First-principles data

When TiMn2Ga intermetallic (Fm-3m, no. 225) (under biaxial strain of -2.4% in the (001) plane) is calculated with PBEsol, the lowest optical phonon frequency at Γ (imaginary shown as negative) is 211.7 cm^-1.
We ran r2SCAN on the lanthanum sulfide La2S3 (C2/m, no. 12) and found that its lowest optical phonon frequency at Γ (imaginary shown as negative) is 44.81 cm^-1.
We ran r2SCAN+rVV10 on TaMoSe2Te2 (P3m1, no. 156) and found that its V/N is 24 A^3/atom.
When the indium gallium scandium antimonide InGa5ScSb7 (R3m, no. 160) (same cell size and shape as InGa5AlSb7) is calculated with HSE12s, the calculated electronic band gap is 0.8 eV.
We ran HSE06 on Mg4PdSn intermetallic (I422, no. 97) and found that its ΔE_f is -0.3 eV atom⁻¹.
When the calcium tin sulfide Ca6SnS8 (Fm-3m, no. 225) is calculated with SCAN (remark: doubtful: it includes the strain energy of another functional's geometry), the ΔE_f is -2.1 eV atom⁻¹.
We ran PET-OMat-S (machine-learned potential) on MnZn5 intermetallic (Cmmm, no. 65) and found that its ΔE_f is 0.0 eV atom⁻¹.
We ran r2SCAN on the lanthanum tantalum germanide LaTa2Ge2 (I4/mmm, no. 139) and found that its ρ_0λ along c is 59.20 10⁻¹⁶ Ω m².
We ran HSE06 on Mn2FePb (F-43m) (remark: not the ground state; without LO-TO splitting) and found that its highest optical phonon frequency at Γ is 164 cm^-1.
When InBAl6N8 (P3m1, no. 156) is calculated with HISS, the calculated electronic band gap is 3.0 eV.
We ran mBJ on LiMgSeI (R3m, no. 160) (remark: doubtful) and found that its orientationally averaged effective hole mass (harmonic average) is 0.906 mₑ.
We ran TM on CdMgSTe (Pmm2) (-1.5% biaxial strain in the (100) plane) and found that its calculated electronic band gap is 1.1 eV.
When the gallium phosphide GaP (P42/mnm, no. 136) is calculated with r2SCAN+D3(BJ), the low-frequency dielectric constant is 11. As measured, GaP (zincblende, F-43m) has a static permittivity of 11.1 (298 K).
We ran LDA on SrPtSb-type BaPtAs and found that its D(E) averaged from about 0.4 eV below to about 0.4 eV above E_F is 0.666 states/eV per atom.
We ran PBEsol on the yttrium aluminum silicide YAlSi (P-6m2, no. 187) (remark: doubtful) and found that its basal-plane Drude plasma energy ħω_p is 2.132 eV, its bare c-axis plasma frequency ω_p,c is 2.122 eV and its ρ_0λ along c is 59.88 10⁻¹⁶ Ω m².
We ran vdW-DF-C09 on the magnesium lead tin sulfide Mg2Pb2SnS5 (R3m, no. 160) (+1.2% axial strain in the [0001] direction) and found that its V/N is 23 A^3/atom.
We ran r2SCAN on the platinum zinc antimonide Pt6ZnSb (Fm-3m, no. 225) and found that its ΔE_f is -0.3 eV atom⁻¹.
We ran PBEsol on Hf2Si3C5 (Imm2, no. 44) and found that its ΔE_f is -0.2 eV atom⁻¹.
We ran r2SCAN on ScHfZnCd intermetallic (P4mm, no. 99) (same cell size and shape as ScHfZnIn) and found that its electrical resistivity at 300 K is 31 micro-ohm cm.
When the magnesium titanium fluoride MgTiF6 (Fm-3m, no. 225) is calculated with SCAN, the ΔE_f is -3.7 eV atom⁻¹.
We ran LAK on VPd2Cu (P4/mmm) and found that its D(E) averaged from about 0.2 eV below to about 0.2 eV above E_F is 0.858 states/eV per atom and its mean carrier speed at the Fermi energy is 3.414 10⁵ m/s.
We ran PBEsol on zinc-blende ZnSe (F-43m) (+3.38% shear strain between [110] and [001]) and found that its strain energy E_s is 3.221 meV/atom and its shear stress component is 1.331 GPa.
When RuCoAl2 intermetallic (Cmmm, no. 65) is calculated with MACE-MPA-0 (machine-learned potential), the ΔE_f is -0.6 eV atom⁻¹.
We ran LDA on MgSiAsP (I212121, no. 24) and found that its orientationally averaged effective hole mass (harmonic average) is 0.279 mₑ.
When SrZn2AgGa (I4mm) is calculated with PBEsol, the lowest optical phonon frequency at Γ (imaginary shown as negative) is 50.07 cm^-1.
We ran PET-MAD-S 1.6 (machine-learned potential) on GaAl4AsSb4 (R3m, no. 160) and found that its G_H is 28.90 GPa, its Hill-averaged Young's modulus is 73.19 GPa, its elastic constant C11 is 93.81 GPa, its elastic constant C12 is 32.72 GPa, its elastic constant C13 is 27.38 GPa and its elastic constant C33 is 107.6 GPa.
When NbSe2Cl2 (C2/m, no. 12) is calculated with rVV10, the lowest optical phonon frequency at Γ (imaginary shown as negative) is 70.18 cm^-1.
When Al4SiC4 (P63mc) (+0.75% biaxial strain in the (0001) plane) is calculated with DD-PBE0, the calculated minimum direct energy gap is 2.649 eV. Measurements on unstrained Al4SiC4 (hexagonal wurtzite-type Al4SiC4, P63mc) find a smallest direct gap of 3.2 eV (phase modulated spectroscopic ellipsometry).
We ran PET-OMAD-S (machine-learned potential) on the calcium gallium aluminum sulfide CaGaAlS4 (P4/nbm, no. 125) and found that its G_H is 25.19 GPa, its Hill-averaged Young's modulus is 62.46 GPa, its elastic constant C11 is 62.45 GPa, its elastic constant C12 is 26.12 GPa, its elastic constant C13 is 17.46 GPa and its elastic constant C33 is 123.5 GPa.
We ran r2SCAN on Pt6ZnGa intermetallic (Cmmm, no. 65) and found that its V/N is 15 A^3/atom.
We ran optB86b-vdW on the indium sulfide In2S (Cmcm, no. 63) and found that its D(E) averaged from about 0.2 eV below to about 0.2 eV above E_F is 0.230 states/eV per atom.
We ran r2SCAN on AgCuZnSiTe2Se2 (P1, no. 1) and found that its orientationally averaged effective hole mass (harmonic average) is 0.316 mₑ, its frequency of the highest optical mode at Γ in the computed cell is 366.9 cm^-1 and its enthalpy of mixing ΔH_mix from the I-4 end members AgCuZnSiSe4 and AgCuZnSiTe4 is 12.36 meV/atom.